Simulation summary

We ran r²SCAN+rVV10 on cubic BiAuLaNa in F-43m, No. 216 and found that its magnetic moment per atom is 0.0 μB/atom.

We ran Boltzmann equation in PET-MAD, on a structure that the potential relaxed and DFT didn't on hexagonal HfO in P-62m, No. 189 (temperature: 300) (remark: without scattering by electrons) and found that its average phonon thermal conductivity at 300 K from Boltzmann transport with an ML potential is 42.83 W/mK, its maximum directional lattice thermal conductivity κ_lat at T = 300 K (BTE with MLIP force constants) is 50.03 W/mK, its lattice thermal conductivity along the least conductive direction at 300 K (BTE, machine-learned potential) is 39.22 W/mK, its highest-to-lowest directional ratio of lattice thermal conductivity κl at 300 K obtained by solving the BTE with a machine learning potential (MLP) is 1.28, its orientation-averaged phonon thermal conductivity at 300 K excluding phonon-isotope scattering (BTE with MLIP force constants) is 49.05 W/mK and its 300 K lattice thermal conductivity (LTC) along a from the Peierls–Boltzmann equation using a machine-learned potential is 39.22 W/mK.

When In4AsP3 in P-43m is calculated with HSE06, the calculated bandgap is 1.1 eV.

When Na2CaSi4 in R-3m is calculated with r2SCAN, the Drude plasma frequency calculated with r2SCAN is 1.65 eV, the r2SCAN resistivity of a square wire of width 8 nm at 300 K is 53.9 μΩ·cm, the phonon contribution to the resistivity at 77 K (Ziman formula, r2SCAN meta-GGA) is 6.75 μΩ·cm, the Drude mean free time of electrons at 300 K from the r2SCAN functional is 37.5 fs, the phonon-limited (1/ρ)(dρ/dT) at T = 300 K from r2SCAN is 0.376 % per K and the resistivity ratio of the least conductive to the most conductive direction at the r2SCAN level is 6.18.

Measurements on MoCuO4 (P-1) find a volume of 11.13 Å³/atom (diffraction). When MoCuO4-III is calculated with r²SCAN+U, the mean atomic volume is 11 Å3/atom.

When orthorhombic RhSbO4 in Cmmm, No. 65 is calculated with r2SCAN, the density is 7.18 g/cm^3, the energy relative to competing phases is 34 meV per atom and the cohesive energy is 4.50 eV atom⁻¹.

When WFe2B2 in P42/mnm is calculated with r2SCAN, the density is 10.79 g/cm^3, the energy relative to competing phases is 118 meV per atom, the cohesive energy is 6.13 eV atom⁻¹ and the density of states at the Fermi energy is 0.44 per eV per atom.

We ran r²SCAN+rVV10 on the (12-32) surface of Tl3AsSe3 in R3m and found that its surface formation energy is 0.3 J m-2.

Measurements on BAs (cubic (zinc blende), F-43m) find a band gap of 1.82 eV (single crystal, 300 K, UV-visible absorption). Measurements on BAs (zinc blende, F-43m) find a smallest direct gap of 4.12 eV (300 K, spectroscopic ellipsometry). Measurements on BAs (zincblende, F-43m) find a density of 5.22 g/cm³ (300 K). When wurtzite BAs is calculated with HSEsol, the calculated minimum direct band gap is 3.06 eV, the calculated E_gap with SO coupling is 1.61 eV, the density is 5.33 g/cm^3 and the energy relative to competing phases is 9 meV per atom.

We ran PBEsol on ScTi2Ru3 in P4/mmm and found that its enthalpy of formation is -0.7 eV atom⁻¹.

We ran r²SCAN+rVV10 on hexagonal ZrI2 in P6_3/mmc, No. 194 and found that its shear modulus of elasticity is 17 GPa and its Young's modulus is 43 GPa.

We ran r2SCAN on cubic Mo2BiNaO6 in Fm-3m, No. 225 and found that its maximum local magnetic moment is 0.58 μB, its magnetization is 0.00 T, its absolute DOS spin polarization at EF is 0.00 % and its FM stabilisation energy against the most favourable competing order is -32 meV per magnetic atom.

When TiCu3Au in Cm is calculated with LDA, the enthalpy of formation is -0.2 eV atom⁻¹.

Measurements on Ga2O3 (β, monoclinic, C2/m) find a formation enthalpy of -1089.1 kJ/mol. We ran r2SCAN on orthorhombic Ga2O3 in Cmc2_1, No. 36 and found that its enthalpy of formation is -2.0 eV atom⁻¹.

We ran HSE06 on monoclinic TaCsO3 in P2_1/c, No. 14 and found that its lattice thermal conductivity along the most conductive direction at 300 K from the Boltzmann transport equation with HSE06 is 1.35 W/mK.

We ran DD-r²SCANH with spin-orbit coupling on K2TlP7 in Cc and found that its calculated bandgap is 2.5 eV.